Q: What does MACE-MPA-0 (machine-learned potential) give for hexagonal Ca1 Ga2 [P63/mmc, hexagonal]?
A: The mean atomic volume is 21.2 Å³/atom.

Task: estimate the PBEsol result for cubic Al4 Ni3 Pt1 [Im-3m, cubic].
Answer: mean atomic volume 12.5 Å³/atom

When YPt3 (Pm-3m) is measured, the volume is 16.93 Å³/atom (diffraction).
Task: estimate the PBEsol result for L12 YPt3 [Pm-3m, cubic].
Answer: mean atomic volume 16.8 Å³/atom

Q: What does SevenNet-0 (machine-learned potential) give for GaAlP2 [P-4m2] (+1% biaxial strain in the (001) plane)?
A: The mean atomic volume is 21.0 Å³/atom.

Q: What does PBE+D3(BJ) give for GeSiC2 [P-6m2] (-1% uniaxial strain along [1-100])?
A: The mean atomic volume is 14.3 Å³/atom.

When unstrained ZnSe (F-43m) is measured, the volume is 22.55 Å³/atom (diffraction).
Task: estimate the PBEsol result for zinc-blende ZnSe [F-43m] (-2% biaxial strain in the (001) plane).
Answer: mean atomic volume 21.9 Å³/atom

In experiments on CaSb2O6 (P-31m), the volume is 13.27 Å³/atom (294 K, diffraction).
Q: What does PET-OMat-S (machine-learned potential) give for PbSb2O6-type CaSb2O6 [P-31m]?
A: The mean atomic volume is 13.9 Å³/atom.

Q: What does RPBE give for hexagonal Al1 Cu3 [P-6m2, hexagonal]?
A: The mean atomic volume is 13.2 Å³/atom.